C33, by material and method

wakefieldite (YVO4). Calculations give 316.1 GPa with PBEsol, 323.2 GPa with HSE06, 299.2 GPa with MACE-MPA-0 (machine-learned potential), 292.2 GPa with PET-OMat-S+D3(BJ) (machine-learned potential), 306.4 GPa with PET-OMAD-S (machine-learned potential) and 319.1 GPa with r²SCAN. Measurements give 313.7 GPa (zircon, 300 K, ultrasonic).

diamond cubic Si (Fd-3m). Calculations give 153 GPa with PBE, 170 GPa with PBE0, 156 GPa with PBEsol, 175 GPa with LAK, 150 GPa with rVV10, 161 GPa with LDA, 153 GPa with rev-vdW-DF2 and 154 GPa with optB86b-vdW. Measurements give 165.7 GPa (single crystal, literature standard; sample axes, axes 1 and 2 not cube axes) and 166.1 GPa (single crystal, sample axes, axes 1 and 2 not cube axes, laser ultrasonics group velocity).

hcp Cd (P63/mmc). Calculations give 38.3 GPa with r²SCAN, 33.3 GPa with revPBE, 50.1 GPa with AM05, 49.6 GPa with HSE06, 62.5 GPa with revPBE+D3, 43.1 GPa with optB88-vdW, 48.2 GPa with vdW-DF3-opt2 and 54.1 GPa with PBE0. Measurements give 51.4 GPa (hcp, single crystal), 51.3 GPa (hexagonal, single crystal, 293 K, isothermal), 50.85 GPa (hexagonal, single crystal, 300 K) and 50.9 GPa.

Ti5Si3 (P63/mcm). Calculations give 284 GPa with r²SCAN, 268 GPa with PBE, 298 GPa with MS2, 320 GPa with PBE0, 293 GPa with LDA, 298 GPa with r2SCAN+D3, 259 GPa with revPBE and 314 GPa with HSE06. Experiment gives 268 GPa (hexagonal Ti5Si3, 298 K).